{"compound": "shandite Co3Sn2S2", "system": "spins ferromagnetic", "method": "rSCAN", "max. atomic spin moment ms [μB]": 1.055, "measured": "Co3Sn2S2 (rhombohedral shandite, R-3m): ordered moment 0.3 μB (for Co, earlier transport measurements as cited)"}
{"compound": "In6TeSe2S3", "space_group": "Cm", "method": "PBE+D3(BJ)", "electron effective mass m* [m_e]": 0.09}